Computed values

We ran PET-OMat-S (machine-learned potential) on BeMg<sub>3</sub>Se<sub>4</sub> (R3m) and found that its softest optical mode frequency at q = 0 (negative if unstable) is 38.24 cm^-1.
When CrN (P6<sub>3</sub>mc) (in the unit cell of MoN) is calculated with GGA-PBEsol (remark: doubtful), the theoretical energy gap is 0.0 eV.
When Pt3Rh (Pm-3m) (at 2 GPa) is calculated with WC, the DOS within ~0.2 eV of E<sub>F</sub> is 1.817 states/eV per atom.
When Zr<sub>4</sub>GaSi (I422) is calculated with GGA-PBEsol, the enthalpy of formation is -0.7 eV atom⁻¹.
When KMg<sub>4</sub>SbBi<sub>2</sub> (P4/mmm) (+0.8% strain applied along the [001] axis) is calculated with HSE, the volume per atom is 32 A^3/atom.
We ran PET-OMAD-S (machine-learned potential) on GeS<sub>2</sub> (Fdd2) (remark: without LO-TO splitting) and found that its highest-frequency Γ mode without LO–TO splitting is 423 cm^-1.
We ran HSE on Ta<sub>5</sub>C<sub>2</sub>Ge<sub>2</sub>Sn (R3m) and found that its DOS within ~0.2 eV of E<sub>F</sub> is 0.495 states/eV per atom.
We ran HSE on Mg<sub>3</sub>CdTe<sub>4</sub> (P-43m) and found that its theoretical E<sub>g</sub> (direct) is 2.705 eV. Experimentally, Mg3CdTe4 (alloy, F-43m) has a band gap of 2.8 eV (film).
We ran r²SCAN on BaSrSe2O6 (R-3) (+0.5% uniaxial strain along [1-100]) and found that its E<sub>strained</sub> − E<sub>unstrained</sub> is 0.083 meV per atom and its uniaxial stress σ (positive in tension) is 0.303 GPa.
We ran LDA on MgMnCo2 (P4/mmm) and found that its DOS within ~0.2 eV of E<sub>F</sub> is 0.986 states/eV per atom, its mean Fermi velocity ⟨v<sub>F</sub>⟩ is 1.806 10⁵ m/s, its near-E<sub>F</sub> spin polarization is 39.79 % and its max. atomic spin moment m<sub>s</sub> is 1.931 Bohr magnetons.
When KNaPbHgCl6 (R3) is calculated with GGA-PBEsol, the ε(0) is 13.
We ran GGA-PBEsol on YScIn<sub>2</sub>N<sub>4</sub> (I-4m2) and found that its softest optical mode frequency at q = 0 (negative if unstable) is 131.6 cm^-1.
When Pd<sub>3</sub>Sn (Pmmn) is calculated with PET-MAD-S 1.6 (machine-learned potential), the enthalpy of formation is -0.5 eV atom⁻¹.
We ran LDA on HfV<sub>2</sub>Al<sub>4</sub> (I4/mmm) and found that its DOS within ~0.4 eV of E<sub>F</sub> is 0.600 states/eV per atom.
When ICl (Cmcm) is calculated with HSE06+D3, the unit-cell edge length a is 7.295 Å, the b is 5.146 Å, the c-axis length is 8.261 Å, the D<sub>calc</sub> is 3.478 g/cm^3 and the average distance from each atom to its closest neighbor is 2.543 Å. As measured, ICl (α, P21/c) has a density of 3.86 g/cm³ (273 K).
We ran r²SCAN on Zr<sub>3</sub>NbGa<sub>2</sub>N<sub>2</sub> (P3m1) (in the unit cell of Ti<sub>3</sub>NbGa<sub>2</sub>N<sub>2</sub>) (remark: without LO-TO splitting) and found that its highest-frequency Γ mode without LO–TO splitting is 651 cm^-1.